DFT results

Crystal  Space group  System  Functional  Remark  Result  experimental value
ScTeI  -  two-dimensional structure  DFT-PBEsol  -  directionally averaged hole effective mass (harmonic mean) 0.372 m0; average in-plane Young's modulus Y2D 36.36 N/m  -
rock-salt SnSe  Fm-3m  -  PW91  -  arithmetic mean of the Voigt and Reuss shear moduli 30.19 GPa; E_Hill 75.51 GPa; single-crystal elastic constant C11 127.4 GPa; single-crystal elastic constant C12 12.01 GPa; single-crystal elastic constant C44 18.96 GPa; Hill-averaged Poisson ratio 0.251  SnSe (Pnma): Young's modulus = 26.4 GPa (ultrasonic pulse echo), Poisson's ratio = 0.37 (ultrasonic pulse echo); SnSe (α, Pnma): shear modulus = 16 GPa
tetragonal Ag2NaPS4  I-42m  -  HSE06@PBE  -  computed energy gap 2.84 eV  -
TaNbC2  P-6m2  -  DFT-PBE  -  mean atomic volume 11.6 Å^3/atom  -
YSc2AlN4  I-4m2  -  PET-MAD-S 1.6 (machine-learned potential)  -  mean atomic volume 11.6 Å^3/atom  -
tetragonal Al2CoIr  P4/mmm  -  DFT (LDA)  -  K0 232 GPa  -
monoclinic ordered InSe0.5S0.5  Pm  -  PBE+D3(BJ)  -  minimum first-shell coordination distance d_min of Se 2.649 angstrom; longest Se bond length in the first coordination shell 2.656 angstrom  -
tetragonal CaF2  P4/mmm  -  vdW-DF  -  mean atomic volume 14.4 Å^3/atom  CaF2 (Fm-3m): volume = 13.59 Å³/atom (298 K, diffraction)
orthorhombic ordered W0.25Mo0.75Te2  Imm2  uniaxially strained by +2.4% along [010]  DFT (LDA)  doubtful  me* 0.50 m0  -
cubic AgNiCu2  F-43m  -  WC  -  computed energy gap 0.00 eV  -
tetragonal Hf2SnBaO6  P4/mmm  -  DFT-PBEsol  doubtful  me* 0.83 m0  -
orthorhombic Ni2Pd3CoFe2  Pmmm  -  MACE-MPA-0 (machine-learned potential)  -  arithmetic mean of the Voigt and Reuss shear moduli 82.03 GPa; E_Hill 213.0 GPa  -
SiGe5N8  Pm  -  DFT-PBEsol  -  min. optical phonon freq. at Γ (imag. as negative) 108.0 cm⁻¹  -
tetragonal TaHfB2  P4/mmm  -  DFT-PBEsol  without LO-TO splitting  highest Γ-point phonon frequency 646 cm⁻¹  -
Ta3W4  R3  +4.5% shear strain between [1-100] and [11-20]  EAM (force field)  -  strain-induced change in total energy 12.56 meV atom⁻¹; shear stress 5.476 GPa  -
VAsBr  -  two-dimensional structure, strained +1% along both in-plane axes  DFT-PBE  doubtful: the smearing may have much effect on the result  highest spin moment of any atom 0.630 μ_B  -